First-principles data

When Si2OCl2 (space group C2/m) is calculated with r2SCAN+D4, the volume is 25.1 Å³ per atom.
When Y2BeB3 (space group Pmm2) is calculated with r²SCAN, the volume is 13.2 Å³ per atom.
We ran r2SCAN+rVV10 on Zn2BaSb2 (space group I4/mmm) and found that its volume is 27.2 Å³ per atom.
When NaN (space group Immm) is calculated with r²SCAN, the volume is 14.5 Å³ per atom.
When Sn2LaLi (space group Cmcm) is calculated with r2SCAN+rVV10, the volume is 24.9 Å³ per atom.
When Ra2SrBr6 (space group Immm) is calculated with r2SCAN+rVV10, the volume is 37.8 Å³ per atom.
We ran r²SCAN on alpha-AlF3 (space group R-3c) and found that its volume is 10.7 Å³ per atom. In the lab, it shows a volume of 10.92 Å³/atom (diffraction).
When cesium tellurate (space group C2/m) is calculated with r²SCAN, the volume is 23.9 Å³ per atom.
We ran r²SCAN on Cu2OF3 (space group R-3) and found that its volume is 10.7 Å³ per atom.
We ran GGA-PBEsol on Pd3Ca (space group Pm-3m) and found that its volume is 16.6 Å³ per atom.
We ran r2SCAN+rVV10 on Bi3LaS6 (space group Pmn21) and found that its volume is 25.0 Å³ per atom.
When Rh2CaP2 (space group I4/mmm) is calculated with r²SCAN, the volume is 15.6 Å³ per atom.
When B27 iron monoboride is calculated with r²SCAN, the volume is 8.1 Å³ per atom. As measured, FeB (Pnma) has a volume of 8.23 Å³/atom (300 K, diffraction).
When NbTe4Br (space group C2/c) is calculated with r2SCAN+D4, the volume is 31.1 Å³ per atom.
When MgBa2B2S6 (space group R-3m) is calculated with HSE, the volume is 22.7 Å³ per atom.
When Bi4PbHg3Rb2 (space group P4mm) is calculated with r2SCAN+rVV10, the volume is 33.9 Å³ per atom.
We ran GGA-PBE on RhKSeS (space group P3m1) and found that its volume is 22.1 Å³ per atom.
We ran r²SCAN on CuLa2RbTe4 (space group Cmcm) and found that its volume is 35.8 Å³ per atom.
When AgPdSr (space group P-6m2) is calculated with r²SCAN, the volume is 24.9 Å³ per atom.
We ran r²SCAN on ReY3 (space group Pnma) and found that its volume is 27.1 Å³ per atom.
When K2NH2Br (space group Cmm2) is calculated with r²SCAN, the volume is 20.0 Å³ per atom.
When BeCs4Sb2 (space group R-3m) is calculated with r2SCAN+rVV10, the volume is 49.1 Å³ per atom.
When SrLiN2 (space group Amm2) is calculated with r²SCAN, the volume is 13.2 Å³ per atom.
We ran HSE06+D3 on beta-hafnium nitride iodide and found that its volume is 19.7 Å³ per atom.